First-principles data

A sheet of Tl2ClI was studied in PET-OMAD-S (machine-learned potential) (remark: without LO-TO splitting), where its highest Γ-point phonon frequency equals 145 1/cm.

Within DFT (PBEsol), Cu3TeS3Cl in R3m (+3% biaxial strain in the (0001) plane, other dimensions held) (remark: without LO-TO splitting) is found to have a highest Γ-point phonon frequency of 325 1/cm. In the lab, unstrained Cu3TeS3Cl (R3m) shows a highest zone-centre phonon of 359 cm⁻¹ (powder, Raman).

Ga<sub>6</sub>As<sub>2</sub>PSb<sub>3</sub> in P31m was studied in DFT (PBE) (remark: without LO-TO splitting), where its highest Γ-point phonon frequency equals 323 1/cm.

Ti3TlC in Pm-3m was studied in DFT (PBE) (remark: without LO-TO splitting), where its highest Γ-point phonon frequency equals 623 1/cm.

CrMoC2 in P4/mmm was studied in DFT (PBEsol) (remark: without LO-TO splitting), where its highest Γ-point phonon frequency equals 598 1/cm.

Within DFT (PBEsol), SrCu<sub>2</sub>O<sub>3</sub> in Cmmm (remark: without LO-TO splitting) is found to have a highest Γ-point phonon frequency of 609 1/cm.

Within PET-OMAD-S (machine-learned potential), Ru<sub>3</sub>Cu in Pmm2 (remark: without LO-TO splitting) is found to have a highest Γ-point phonon frequency of 256 1/cm.

GaBS<sub>2</sub> in P-6m2 was studied in rev-vdW-DF2 (remark: without LO-TO splitting), where its highest Γ-point phonon frequency equals 963 1/cm.

V<sub>4</sub>Ni<sub>4</sub>SnSi<sub>3</sub> in P-43m was studied in PET-OMat-S (machine-learned potential) (remark: without LO-TO splitting), where its highest Γ-point phonon frequency equals 360 1/cm.

HfSiN<sub>2</sub>O in Cc was studied in DFT-LDA (remark: without LO-TO splitting), where its highest Γ-point phonon frequency equals 1017 1/cm.

Within PET-OMat-S (machine-learned potential), Ta<sub>3</sub>NbN<sub>4</sub>O<sub>4</sub> in Cm (remark: without LO-TO splitting) is found to have a highest Γ-point phonon frequency of 924 1/cm.

Within SevenNet-0 (machine-learned potential), Cs<sub>2</sub>AgFeCl<sub>6</sub> in P4/mmm (remark: without LO-TO splitting) is found to have a highest Γ-point phonon frequency of 304 1/cm.

Ti2Fe4SnC in P4/mmm (at 10 GPa) was studied in SevenNet-l3i5 (machine-learned potential) (remark: doubtful: it relaxed to a cell whose proportions differ from the given one's by over 8%; without LO-TO splitting), where its highest Γ-point phonon frequency equals 322 1/cm.

Ga2BP3 in Cc was studied in DFT-LDA (remark: without LO-TO splitting), where its highest Γ-point phonon frequency equals 690 1/cm.

WMoS<sub>4</sub> in P-6m2 (at 1.5 GPa) was studied in SevenNet-0+D3(BJ) (machine-learned potential) (remark: without LO-TO splitting), where its highest Γ-point phonon frequency equals 435 1/cm.

B11 ZrAg (-1% biaxial strain in the (100) plane) was studied in PET-OMAD-S (machine-learned potential) (remark: without LO-TO splitting), where its highest Γ-point phonon frequency equals 214 1/cm.